Calculations on rock-salt RbBr in Fm-3m with SCAN yield a volume of 40.9 Å³/atom. When RbBr (Fm-3m) is measured, the volume is 40.65 Å³/atom (diffraction).